With r2SCAN, we obtain for BaCoGa₆ in P4/mmm a volume of 19.1 Å³/atom.

With optB88-vdW, we obtain for selenium in R-3m (external pressure of 1.5 GPa) a volume of 25.3 Å³/atom. As measured, Se (P21/c) at ambient pressure has a volume of 30.13 Å³/atom (diffraction).

Calculations on LuCoGaO₄ in Cm (external pressure of 3 GPa) with HSE06 yield a largest spin moment on one atom of 2.608 μB.

With PBEsol, we obtain for Al₃GaP₄S₁₂Se₄ in P1 a mean electron effective mass of 0.70 m_e.

With r2SCAN, we obtain for VMoMnGe in F-43m (remark: not the ground state; doubtful) a theoretical band gap of 0.00 eV.

Calculations on Al8P2As4BiSb in I-42m with r2SCAN yield a volume of 24.0 Å³/atom.

With PBEsol, we obtain for Co₇Ni₂Cu in P3m1 a lattice constant a of 2.455 Å, a lattice constant c of 20.00 Å, a density of 9.438 g/cm³, a mean distance to the nearest neighbour of 2.420 Å, a shortest distance from Cu to its first shell of neighbours of 2.455 Å and a longest distance from Cu to its first shell of neighbours of 2.531 Å.

With r2SCAN, we obtain for Y₃CoAl₃Si₂ in P-62m (+1.5% [0001]/[1-100] shear strain) a density of states within about 0.2 eV of the Fermi level of 0.265 states/eV per atom, an energy relative to the unstrained cell of 1.395 meV/atom and a shear stress of 1.588 GPa.

With r2SCAN, we obtain for Mg4CuGa in I422 (+1.6% biaxial strain in the (110) plane) a theoretical band gap of 0.00 eV.

Calculations on Ti₄InCN₂ in P-6m2 with GFN1-xTB (tight binding) yield a lowest optical phonon at the zone centre (negative if imaginary) of 100.9 cm⁻¹.

With PBEsol, we obtain for PtZr₃S₆Se₂ in R-3m ([0001] axis strained uniaxially by +1.6%) a volume of 22.4 Å³/atom.

With MACE-MPA-0 (machine-learned potential), we obtain for In₇Sn₂ in P-31m a lowest optical phonon at the zone centre (negative if imaginary) of 18.44 cm⁻¹.

Calculations on TlGaSSe in P6₃mc (uniaxial strain ∥ [11-20]: +3.6%, transverse dimensions constant) with PBEsol+D3(BJ) yield a theoretical smallest direct gap of 0.286 eV.

With WC, we obtain for NbAg₇ in Fm-3m a formation energy of 0.31 eV/atom.

Calculations on TiSiC2 in Pmc21 with MS1 yield a hole mass (harmonic mean over directions) of 0.537 m_e.

Calculations on Ta₆MoW₄Fe in Imm2 with PBEsol yield a volume of 16.1 Å³/atom.

Calculations on Fe₂Pt in C2/m with MGGAC yield a density of states within about 0.2 eV of the Fermi level of 0.641 states/eV per atom, a spin polarisation near the Fermi level of -58.73 % and a largest spin moment on one atom of 3.109 μB.

Calculations on Ba₂CdF₆ in I4/mmm with HSE06 yield a formation energy of -3.39 eV/atom.

Calculations on Ti4ZrFe5 in P4/mmm (on the lattice of Hf4ZrFe5) with PBEsol yield a mean distance to the nearest neighbour of 2.673 Å and a mean distance from the Ti site to its 8 nearest neighbours of 2.667 Å.

Calculations on Bi₆S₂Te₇ in C2/m (-1.5% (100) biaxial strain) with HSE06+D3(BJ) yield a theoretical smallest direct gap of 0.808 eV.

With PBEsol, we obtain for yttrium monocarbide in Fm-3m a density of states within about 0.2 eV of the Fermi level of 0.799 states/eV per atom, a mean Fermi velocity of 5.511 10⁵ m/s and an energy relative to the Cmcm structure of 70.92 meV/atom.

With PBEsol, we obtain for SrGeCl₆ in Fm-3m a theoretical band gap of 1.54 eV.

Calculations on Ba₂IrO₄ in I4/mmm (-1% (001) biaxial strain) with MN15-L yield a density of states within about 0.2 eV of the Fermi level of 0.483 states/eV per atom.

With MACE-MPA-0 (machine-learned potential), we obtain for In₈B₂AsPSb₈ in C222 (remark: without LO-TO splitting) a highest zone-center phonon frequency of 366 cm-1.